Computed values

| crystal | space group | case | functional | remark | result | measured |
|---|---|---|---|---|---|---|
| rock-salt GaN | Fm-3m | (001) surface, 8.5 Å film | r²SCAN+D3(BJ) | - | electron affinity 4.3 eV | GaN (P63mc): electron affinity 4.11 eV (n-type) |
| (100) As<sub>2</sub>Ga<sub>5</sub>P<sub>2</sub>Sb surface | Imm2, orthorhombic | 6.0 Å thin film | PET-MAD-S 1.6 (machine-learned potential) | - | surface energy 0.7 J/m² | - |
| (001) FeNi surface | C2/m, monoclinic | 12.8 Å thin film | GGA-PBEsol | - | mean distance to the nearest neighbour 2.393 Å; distance between the film's outermost nuclei 11.40 Å; shortest distance between two atoms 2.368 Å | - |
| Br<sub>4</sub>CdPb | P2/m, monoclinic | neutral Cd-on-Pb antisite defect (CdPb), 24 atoms/cell | rev-vdW-DF2 | - | mean outward shift of the defect site's first shell of neighbours -0.206 Å; largest shift of a host atom 0.218 Å | - |
| La<sub>2</sub>O<sub>9</sub>Si<sub>3</sub> | P6<sub>3</sub>/m, hexagonal | neutral O vacancy (VO) (2-fold site), relative to the pure elements, supercell of 28 atoms | PW91 | doubtful: it includes the strain energy of another functional's geometry | formation energy 5.1 eV | - |
| (010) Ge<sub>2</sub>SnTe<sub>3</sub> surface | Cm, monoclinic | 4.2 Å thin film | GGA-PBEsol | - | electron affinity 4.0 eV | - |
| AlGa<sub>2</sub>InO<sub>6</sub> | R3, rhombohedral | Cd atom occupying a Ga lattice site (CdGa) (site 2 of 2), 1/8 substitution | PET-OMat-S (machine-learned potential) | - | substitution energy 2.8 eV | - |
| MoP4 | C2/c | (001) surface, 8.1 Å film | GGA-PBE | - | work function 4.8 eV | - |
| AgNaSc<sub>2</sub>SeTe<sub>3</sub> | P4/mmm, tetragonal | - | GGA-PBEsol | - | density of states within about 0.4 eV of the Fermi level 0.289 states/eV per atom | - |
| NbFeSb | F-43m | Ti substituting for Nb, 1 in 8 | GGA-PBE | doubtful | net spin moment of the cell 0.407 μB; largest spin moment on one atom 0.072 μB | - |
| (11-20) Cd<sub>2</sub>SeTe surface | P3m1, trigonal | 4.4 Å thin film | r²SCAN | - | mean distance to the nearest neighbour 2.633 Å; distance between the film's outermost nuclei 2.997 Å; shortest distance between two atoms 2.584 Å | - |
| B<sub>2</sub>CS | R3m, rhombohedral | neutral S vacancy (VS), 28 atoms/cell | GGA-PBEsol | - | mean outward shift of the defect site's first shell of neighbours -0.119 Å; largest shift of a host atom 0.159 Å | - |
| Ge7C | P3m1 | (11-20) surface, 7.6 Å film | r²SCAN | doubtful: it includes the strain energy of another functional's geometry | surface energy 0.6 J/m² | - |
| (100) NiPtSi<sub>2</sub> surface | Pmn2<sub>1</sub>, orthorhombic | 3.5 Å thin film | r²SCAN+rVV10 | - | work function 4.6 eV | - |
| (10-10) wurtzite zinc telluride surface | P6<sub>3</sub>mc, hexagonal | 3.7 Å thin film | GGA-PBEsol | - | electron affinity 3.2 eV | ZnTe (F-43m): electron affinity 3.5 eV (300 K) |
| MoW | Cmmm, orthorhombic | - | GGA-PBE | - | density of states within about 0.2 eV of the Fermi level 0.539 states/eV per atom | - |
| tin monoxide | Pmn2<sub>1</sub>, orthorhombic | - | PBE+D3(BJ) | - | volume 19 Å³ per atom | SnO (P4/nmm): volume 18.13 Å³/atom (296 K, diffraction) |
| CNNb<sub>2</sub> | Imm2, orthorhombic | - | r²SCAN+D3(BJ)-ATM | - | density of states within about 0.4 eV of the Fermi level 0.477 states/eV per atom | - |
| boron phosphide | - | film with its surfaces parallel to the (110) planes, with a thickness of about 10 Å | vdW-DF-cx | - | ionization potential 5.5 eV | - |
| As<sub>2</sub>Ga<sub>3</sub>P | Imm2, orthorhombic | - | GGA-PBEsol | - | calculated widest gap near the Fermi level 0.836 eV; calculated gap between filled and empty levels 0.836 eV | - |
| rutile TiO2 | P42/mnm | - | GGA-PBE | - | formation energy -3.0 eV per atom | formation enthalpy -945 kJ/mol (rutile, 298 K) |
| SnBiSbS4 | R3m | sheet, 1 layer | rev-vdW-DF2 | doubtful | ionization potential 6.1 eV | - |
| Li<sub>2</sub>NbO<sub>6</sub>Ta | R3, rhombohedral | neutral Ta vacancy (VTa), 40 atoms/cell | GGA-PBE | - | net spin moment of the cell 4.999 μB; largest spin moment on one atom 0.822 μB | - |
| AlLaO<sub>6</sub>Y<sub>2</sub> | R3, rhombohedral | N atom occupying an O lattice site (NO) (next to 1 Al, 1 La and 2 Y), N doping level: 16.7% | PW91 | - | calculated widest gap near the Fermi level 2.667 eV; calculated gap between filled and empty levels 0.696 eV | - |
| Ba<sub>3</sub>F<sub>4</sub>I<sub>4</sub>Sr | - | 2D sheet | PBE0@PBE | doubtful | electron affinity 1.8 eV | - |
| Ni2GeSi | Pmc21 | (010) surface, 17.3 Å film | GGA-PBE | - | work function 4.3 eV | - |
| Cd2PCl | P3m1 | (11-20) surface, 4.3 Å film | HSE03 | - | electron affinity 3.5 eV | - |
| AlAsGaN | R3m, rhombohedral | - | DFT-LDA | doubtful: it includes the strain energy of another functional's geometry | formation energy -0.4 eV per atom | - |
| V3Bi2 | R-3m | - | r²SCAN | - | volume 19 Å³ per atom | - |
| PtTe | - | film with its surfaces parallel to the (10-10) planes, ca. 7 Å thick, outermost tellurium exchanged for sulfur | GGA-PBEsol | - | mean distance to the nearest neighbour 2.639 Å; height between the outermost atoms 4.877 Å; distance from a replaced site to the nearest atom of the rest of the film 2.620 Å | - |
| zirconium ditelluride | P-3m1, trigonal | 2D sheet, 3 ML | WC | - | work function 5.0 eV | - |
| O<sub>4</sub>TiW | Pmma, orthorhombic | - | GGA-PBEsol | - | density of states within about 0.4 eV of the Fermi level 0.345 states/eV per atom | - |